Simulation summary

Q: What does HSE06+D3(BJ) give for a neutral In-on-Ga antisite in In2GaAlN4 [Pm] (32-atom cell)?
A: The calculated width of the largest electronic gap close to E_F is 1.842 eV and the calculated electronic gap between occupied and empty levels is 1.842 eV.

Task: estimate the PBE result for Co substituting for Al in ScGa2AlN4 [P-42m] (1 in 4).
Answer: unit cell dimension a 4.609 angstrom, lattice constant c 4.594 angstrom, average nearest-neighbor distance at the 4-coordinate dopant site 1.962 angstrom and ΔV/V (per-atom volumes) 0.236 %

Q: What does BLYP give for the (100) facet of β-copper gallium oxide (film thickness 10.7 Å)?
A: The calculated band-gap energy is 0.3 eV.
When bulk CuGaO2 (Pna21) is measured, the band gap is 1.47 eV (powder, diffuse reflectance absorption edge).

Q: What does r2SCAN give for a substitutional S impurity at the N site (site 2 of 2) in Hf5C2N3 [C2/m] (1 out of 9)?
A: The mean density of states in a window of roughly ±0.4 eV centred on E_F is 0.228 states/eV per atom.

Task: estimate the WC result for SnGeSi2O8 [Immm].
Answer: m_h* (harmonic average over directions) 1.323 m_e

Task: estimate the PET-OMat-S+D3(BJ) (machine-learned potential) result for Ti2N2ClBr [R3m] (remark: without LO-TO splitting).
Answer: maximum zone-center phonon frequency (no LO-TO splitting) 605 cm-1

Task: estimate the PBEsol result for W3MoTe8 [Pm].
Answer: mean density of states in a window of roughly ±0.4 eV centred on E_F 0.318 states/eV per atom

Task: estimate the LAK result for Sn2GeSi [P-4m2].
Answer: formation energy 0.1 eV/atom

Task: estimate the PET-OMAD-S (machine-learned potential) result for the Pd-Ga-Pb compound Pd2Ga9Pb [P4/m] (well-separated dopants).
Answer: pair interaction energy (negative = attractive) 0.140 eV

Task: estimate the PBEsol result for the (11-20) surface of Cd2AsI [R3m] (9.0 Å film).
Answer: average nearest-neighbor distance 2.634 angstrom, distance between the top and bottom atomic planes of the slab 7.664 angstrom and shortest interatomic distance 2.516 angstrom

Q: What does PBE+D3(BJ) give for Al4Te2SeS [P3m1]?
A: The mass density is 3.700 g/cm3, the average nearest-neighbor distance is 2.518 angstrom, the unit cell dimension a is 3.856 angstrom, the lattice constant c is 16.53 angstrom and the mean separation ⟨d⟩ between aluminum and its 4 closest neighbors is 2.540 angstrom.

Task: estimate the PBE result for a substitutional Pt impurity at the Ag site (site 2 of 4) in silver aluminum telluride (AgAlTe2) [Pm] (1 out of 8).
Answer: mean density of states in a window of roughly ±0.4 eV centred on E_F 0.446 states/eV per atom

Q: What does PBEsol give for the (110) facet of CuAu-type NaBi (film thickness 9.7 Å)?
A: The mean density of states in a window of roughly ±0.2 eV centred on E_F is 0.446 states/eV per atom.

Task: estimate the PET-MAD-S 1.6 (machine-learned potential) result for Cs2SnPbI6 (cesium tin lead iodide) [P4/mmm].
Answer: alloy formation enthalpy from the Pm-3m parent compounds CsSnI3 and CsPbI3 1.944 meV per atom

Q: What does PET-OMAD-S (machine-learned potential) give for a neutral Cl vacancy (next to 2 Ca and 2 Sn) in Ca2SnPCl3 [P4/mmm] (28-atom cell, from the pure elements)?
A: The formation energy E_f is 3.1 eV.

Q: What does PBE give for Mn substituting for Ti in Hf2TiCN2 [P-3m1] (1 in 4) (remark: doubtful)?
A: The unit cell dimension a is 3.182 angstrom, the lattice constant c is 7.660 angstrom, the average nearest-neighbor distance at the 6-coordinate dopant site is 2.202 angstrom and the ΔV/V (per-atom volumes) is -1.074 %.